Simulation summary

DFT-PBE gives Ni3Al2Sb2 (space group No. 8) a formation energy of -0.31 eV per atom.
DFT-PBEsol gives a (100)-oriented CeAuSb2 surface (space group No. 129) (6.6 Å film) a mean distance to the nearest neighbour of 2.922 Å, a distance between the film's outermost nuclei of 4.900 Å and a shortest distance between two atoms of 2.738 Å.
PBE+D3(BJ) gives Pt2SSe2Te (space group No. 156) a volume of 20.1 Å³ per atom.
DFT-PBEsol gives a neutral iron vacancy (V(Fe)) in FeNbSe4 (space group No. 187) (24-atom cell) (remark: doubtful) a density of states within about 0.4 eV of the Fermi level of 0.625 states/eV per atom.
DFT-PBEsol gives InN a volume of 15.5 Å³ per atom. As measured, InN (P63mc) has a volume of 15.39 Å³/atom (diffraction).
PET-OMat-S (machine-learned potential) gives Co2Cu (space group P2/m) a bulk modulus of 178 GPa.
DFT-PBE predicts that a (010)-oriented VTaO4 surface (space group No. 65) (6.7 Å film) has a density of states within about 0.2 eV of the Fermi level of 0.500 states/eV per atom, a spin polarisation near the Fermi level of 100 % and a largest spin moment on one atom of 1.745 μB.
DFT (r2SCAN) predicts that a neutral Si vacancy (next to 1 Mo, 5 Si and 4 W) in WMoSi4 (space group P4/mmm) (24-atom cell, from the pure elements) (remark: doubtful: it includes the strain energy of another functional's geometry) has a formation energy of 2.92 eV.
DFT (r2SCAN) gives a neutral cadmium vacancy (V(Cd)) in CdGa2O4 spinel (28-atom cell) a net spin moment of the cell of 1.999 μB and a largest spin moment on one atom of 0.430 μB.
r2SCAN+D3(BJ)-ATM predicts that Sc2TaNbO8 (space group No. 65) has a volume of 11.8 Å³ per atom.
DFT (LDA) predicts that neutral germanium on the cobalt site (Ge(Co)) (6-fold site) in Ti4Co7Ge6 (space group No. 229) (34-atom cell) (remark: doubtful) has a density of states within about 0.4 eV of the Fermi level of 0.835 states/eV per atom.
DFT-PBE gives KLaTi2O6 (space group I-42m) (remark: doubtful) a hole mass (harmonic mean over directions) of 1.232 m_e.
hybrid DFT (HSE06) predicts that FeTe (space group Cmme) (under -2.4% of biaxial strain in the (001) plane) has a largest spin moment on one atom of 3.009 μB. In the lab, unstrained FeTe (P4/nmm) shows an ordered moment of 2.3 μB (for Fe, approximate).
DFT-PBEsol predicts that a (110)-oriented cubic double perovskite Ba2CaMoO6 surface (8.9 Å film) has an ionization potential of 5.16 eV.
optB88-vdW gives a (11-20)-oriented HfOTe surface (space group No. 156) (3.5 Å film) an electron affinity of 3.88 eV.
DFT (LDA) predicts that Ag4Li3Zn (space group No. 229) has a density of states within about 0.4 eV of the Fermi level of 0.298 states/eV per atom.